Simulation summary

When Sn4Mg4Te3Se5 in Cmm2 is calculated with HSE06, the calculated smallest direct gap is 1.358 eV.
When a nanosheet of ScGeBiTe4 is calculated with LDA (remark: doubtful), the E_vac − E_VBM is 5.90 eV.
We ran HSE06 on orthorhombic Sc4SiSe2S in Pmmm, orthorhombic (remark: doubtful: it includes the strain energy of another functional's geometry) and found that its energy relative to the I4/mmm ordering is 18.31 meV per atom.
Experiment gives C20H12N4S4 (C2/c) a = 11.796, b = 8.562, c = 18.814 Å (single crystal, 293 K, single-crystal X-ray diffraction, on the paper's own axes). When C20H12N4S4 in C2/c (at 2 GPa) is calculated with r²SCAN+D3(BJ), the cell parameter a is 10.80 angstrom, the b lattice parameter is 8.452 angstrom, the lattice parameter c is 17.53 angstrom, the calculated density is 1.857 g/cm³, the mean nearest-neighbor separation is 1.251 angstrom and the d_min(S–first shell) is 1.606 angstrom.
When Pb3Be3S2Se4 in Cm is calculated with LDA (VWN) (remark: doubtful), the electron band mass is 0.88 m₀.
We ran PBEsol on ZnIn2GeN4 in I-42m and found that its cell parameter a is 4.757 angstrom, its lattice parameter c is 9.381 angstrom, its calculated density is 6.629 g/cm³ and its mean nearest-neighbor separation is 1.968 angstrom.
We ran PET-OMat-S (machine-learned potential) on orthorhombic Bi2Ru in Pnnm, orthorhombic and found that its elastic Debye temperature θ_D is 240.3 K.
We ran SCAN+rVV10 on LuVAsO in Pmma (remark: doubtful: it includes the strain energy of another functional's geometry) and found that its E_form is -1.93 eV/atom.
We ran HSE06 on tetragonal Mg2SrP2 in I4/mmm, tetragonal and found that its calculated density is 2.921 g/cm³, its mean nearest-neighbor separation is 2.738 angstrom, its cell parameter a is 4.147 angstrom, its lattice parameter c is 13.10 angstrom and its average nearest-neighbor distance at the 20-coordinate Sr site is 3.748 angstrom.
We ran HSE06@PBE on tetragonal Sn2LaNaO6 in P4/mmm, tetragonal and found that its calculated smallest direct gap is 3.957 eV.
Measurements on C28H16S2 (P21/c) at ambient pressure find a volume of 10.14 Å³/atom (113 K, diffraction). We ran rVV10 on monoclinic C28H16S2 in P2_1/c, monoclinic (P = 6 GPa) and found that its average volume per atom is 8.2 Å^3/atom.
We ran PET-OMat-S (machine-learned potential) on rhombohedral Pb4GeTe5 in R-3m, rhombohedral and found that its isotropic shear modulus μ (Hill approximation) is 19.88 GPa, its Young's modulus (Voigt–Reuss–Hill average) is 50.83 GPa, its c11 is 62.91 GPa, its c12 is 19.22 GPa, its c13 is 31.42 GPa and its c33 is 54.70 GPa.
When Cu3BiSe4 in P-43m (on the lattice of Cu3BiS4) is calculated with HSE06, the N(E) within ~0.2 eV of E_F is 0.187 states/eV per atom.
We ran AM05 on monoclinic Cd6S2SeTe3 in Cm, monoclinic (-1% equibiaxial strain in (001)) and found that its average volume per atom is 30.3 Å^3/atom.
When Ti2GaC in R3m (+2% uniaxial strain along [1-100]) is calculated with HISS+SOC, the N(E) within ~0.2 eV of E_F is 0.212 states/eV per atom and the ⟨v_F⟩ is 6.291 10⁵ m/s.
When orthorhombic Zn6NbZr in Amm2, orthorhombic is calculated with SOGGA (remark: doubtful: it includes the strain energy of another functional's geometry), the E_form is -0.21 eV/atom.